{"compound": "RbK2H2F", "space_group": "I4/mmm", "method": "MS1", "hole effective mass (harmonic mean over directions) [m_e]": 1.656}
{"compound": "MgSe5Sn4", "space_group": "R-3m", "system": "+1% (0001) biaxial strain", "method": "r2SCAN meta-GGA", "cell volume per atom [A^3/atom]": 26}
{"compound": "OTi3Zn", "space_group": "P63/mmc", "method": "DFT (PBEsol)", "elastic constant C33 [GPa]": 249.8, "elastic constant C44 [GPa]": 35.89, "Poisson's ratio νH in the Hill approximation": 0.334, "polycrystalline longitudinal elastic wave velocity vl [km s⁻¹]": 6.293, "transverse acoustic velocity vT in polycrystalline form [km s⁻¹]": 3.146, "Debye temperature from elastic constants [K]": 443.5}
{"compound": "BrCl3Sb4Se4", "space_group": "P3m1", "method": "PBEsol+D3(BJ)", "calculated direct gap Eg,dir [eV]": 0.872}
{"compound": "KSbSn", "space_group": "P3m1", "system": "in the unit cell of RbSnSb", "method": "M06-SX", "calculated band gap [eV]": 0.6, "experiment": "unstrained KSbSn (P63mc): optical gap 0.54 eV (from a Tauc plot for an indirect gap, at an unstated temperature, by diffuse reflectance)"}
{"compound": "ordered Cs0.5Rb0.5Te", "space_group": "Pmc21", "system": "+1% (001) biaxial strain", "method": "LMBJ", "calculated band gap [eV]": 1.7}
{"compound": "Co6Sn3TiV2", "space_group": "Immm", "method": "r2SCAN meta-GGA", "a [Å]": 4.233, "length of lattice vector b [Å]": 6.039, "lattice constant c [Å]": 12.71, "mass per unit volume [g/cm³]": 8.790, "nearest-neighbor distance averaged over all atoms [Å]": 2.590, "shortest center-to-vertex distance in the Sn coordination polyhedron [Å]": 2.587}
{"compound": "Tl3SeCl", "space_group": "C2/m", "method": "rVV10", "cell volume per atom [A^3/atom]": 33}
{"compound": "GeO4Sr2", "space_group": "I4/mmm", "method": "PBEsol+D3(BJ)-ATM", "wavenumber of the lowest-lying optical phonon at the Brillouin zone centre (negative if imaginary) [cm⁻¹]": 131.2, "average ε∞": 4.087, "isotropically averaged refractive index n(λ → ∞)": 2.022, "birefringence Δn (ne − no)": 0.002}
{"compound": "AgAuBeS4Si", "space_group": "I-4", "method": "r2SCAN+SOC", "CBM effective mass [m_e]": 0.25}
{"compound": "AgGaV", "space_group": "P4/nmm", "method": "PET-MAD-S 1.6 (machine-learned potential)", "cell volume per atom [A^3/atom]": 15}
{"compound": "cubic BP", "system": "uniaxial strain ∥ [110]: -1%", "method": "BLYP", "cell volume per atom [A^3/atom]": 12, "experiment": "unstrained BP (F-43m): volume 11.68 Å³/atom (diffraction)"}
{"compound": "Al6Co3NiTi2", "space_group": "I4mm", "method": "MACE-MPA-0 (machine-learned potential)", "K0 [GPa]": 163}
{"compound": "rock-salt InSe", "space_group": "Fm-3m", "system": "+1% uniaxial strain along [001]", "method": "r2SCAN meta-GGA", "remark": "without LO-TO splitting", "highest-frequency Γ mode without LO–TO splitting [cm⁻¹]": 98, "experiment": "unstrained InSe (gamma (layered), R3m): highest zone-centre phonon 227 cm⁻¹ (Raman)"}
{"compound": "As2Bi4Se3", "space_group": "P-3m1", "method": "mTASK", "calculated band gap [eV]": 1.1}
{"compound": "Lu2SbTe", "space_group": "C2/m", "method": "r2SCAN meta-GGA", "calculated band gap [eV]": 0.0}
{"compound": "CuIn2PSe2", "space_group": "I-4m2", "method": "DFT (PBEsol)", "ΔHf [eV per atom]": -0.3}
{"compound": "BaRuAs2", "space_group": "R-3m", "method": "HSE06 hybrid DFT", "ΔHf [eV per atom]": -0.7}
{"compound": "Cd2Hg3Zn3Te8", "space_group": "P3m1", "method": "optPBE-vdW", "cell volume per atom [A^3/atom]": 34}
{"compound": "Be", "space_group": "P63/mmc", "method": "PBEsol+D3(BJ)", "ρλ along the c-axis [10⁻¹⁶ Ω m²]": 23.98}
{"compound": "InS4TeTl", "space_group": "I-4", "method": "PET-OMAD-S (machine-learned potential)", "K0 [GPa]": 18}
{"compound": "AlBN2", "space_group": "R3m", "system": "uniaxial strain ∥ [0001]: -1.5%", "method": "PET-OMat-S (machine-learned potential)", "cell volume per atom [A^3/atom]": 8}
{"compound": "CuAgAl2O4", "space_group": "P-6m2", "system": "1 + 1 superlattice", "method": "HSE06 hybrid DFT", "calculated band gap [eV]": 2.4}
{"compound": "AuMg3N", "space_group": "Pm-3m", "method": "r2SCAN meta-GGA", "electrical resistivity at 300 K [μΩ·cm]": 13}
{"compound": "As3C2PV4", "space_group": "Pm", "method": "r2SCAN+D3(BJ)", "near-Fermi-level density of states (DOS, window half-width ≈ 0.4 eV) [states/eV per atom]": 0.566, "shear modulus (VRH average) [GPa]": 21.92, "Hill-averaged Young's modulus [GPa]": 59.71, "maximum zone-centre vibrational frequency of the computational cell [cm⁻¹]": 692.8, "Poisson's ratio νH in the Hill approximation": 0.362}
{"compound": "Ag2I4Te", "space_group": "I4/m", "system": "-1.6% (100) biaxial strain", "method": "HSE06 hybrid DFT", "cell volume per atom [A^3/atom]": 39}
{"compound": "PdRb2Se2", "space_group": "Immm", "method": "HSE06 hybrid DFT", "calculated direct gap Eg,dir [eV]": 2.454}
{"compound": "Mg2O3Zn", "space_group": "I4/mmm", "method": "GW (G0W0@r2SCAN)", "calculated direct gap Eg,dir [eV]": 5.778}
{"compound": "In2Pd3Sc2", "space_group": "R-3m", "method": "r2SCAN meta-GGA", "300 K lattice-scattering resistivity in the basal plane [μΩ·cm]": 34.29, "300 K lattice-scattering resistivity along c [μΩ·cm]": 15.90, "electron-phonon coupling constant λ": 0.247, "mean free path of electrons at 300 K [nm]": 11.36}
{"compound": "AlB4N5", "space_group": "I-4m2", "system": "external pressure of 7.5 GPa", "method": "DFT (PBEsol)", "wavenumber of the lowest-lying optical phonon at the Brillouin zone centre (negative if imaginary) [cm⁻¹]": 242.1, "isotropic average of the lattice thermal conductivity tensor at 300 K [W/m·K]": 273.0, "lattice thermal conductivity perpendicular to the c axis at 300 K [W/m·K]": 336.5, "directionally averaged lattice thermal conductivity at 300 K without isotope scattering [W/m·K]": 317.5}
{"compound": "As2La3N", "space_group": "Immm", "method": "r2SCAN+SOC", "near-Fermi-level density of states (DOS, window half-width ≈ 0.2 eV) [states/eV per atom]": 0.083}
{"compound": "CdNaPSe4", "space_group": "I-4", "method": "MACE-MPA-0 (machine-learned potential)", "remark": "doubtful: it relaxed to a cell whose proportions differ from the given one's by over 8%", "elastic constant C44 [GPa]": 4.05, "Poisson's ratio νH in the Hill approximation": 0.409, "polycrystalline longitudinal elastic wave velocity vl [km s⁻¹]": 2.497, "transverse acoustic velocity vT in polycrystalline form [km s⁻¹]": 0.980, "Debye temperature from elastic constants [K]": 104.6}